[DFT-LDA] CsCl-type YMg: volume = 25.4 Å³/atom [experiment: volume 27.65 Å³/atom (diffraction)]
[r2SCANh] strontianite (SrCO3) (space group Pnma): bulk modulus = 66 GPa [experiment: bulk modulus 59 GPa (strontianite (aragonite type), single crystal, 298 K, adiabatic, aggregate from single-crystal stiffnesses, Brillouin spectroscopy)]
[vdW-DF3-opt2] Ba₄Ru₃O₁₀ (space group Cmce): spin moment of Ru = 0.71 μB [experiment: ordered moment 1 μB (for Ru, roughly, the largest, on the Ru at the trimers' ends)]
[HSE06 hybrid DFT] CeRu₂Si₂ (space group I4/mmm): spin moment of Ce = 0.97 μB